Calculated properties

crystal  space group  system  theory  mean atomic volume [A^3/atom]  measured
BiAlO3  #99  pressure: 20 GPa  WC  10  -
Hf2Sn  #65  -1% biaxial strain parallel to (100)  GGA-PBEsol  21  -
In7PAs6  #160  -  GFN1-xTB (tight binding)  28  -
BaLaTe2  #166  -1% biaxial strain parallel to (0001)  SOGGA  36  -
Eu2CuZn  #160  -  rVV10  28  -
HfNb2Al  #123  -  optB88-vdW  18  -
delafossite YCuO2  #166  -  GGA-PBEsol  15  -
CsKBe2Br6  #8  +1.5% biaxial strain parallel to (100)  mBEEF  34  -
K3Cu3As2  #166  -  DFT-LDA  22  -
SrVNO2  #46  -  GGA-PBEsol  12  -
Ag2CdSnSe2Te2  Fmm2  -  r²SCAN  31  -
Li2SnSe3  #44  -  HSE  26  Li2SnSe3 (Cc): volume = 25.08 Å³/atom (173 K, diffraction)